* Cu1 In1 O2 in #160: GGA-PBE volume 14.3 Å3/atom [expt.: Cu1 In1 O2 (R-3m): volume 13.60 Å³/atom (diffraction)]
* L1₁-ordered PtCu: GGA-PBEsol volume 13.4 Å3/atom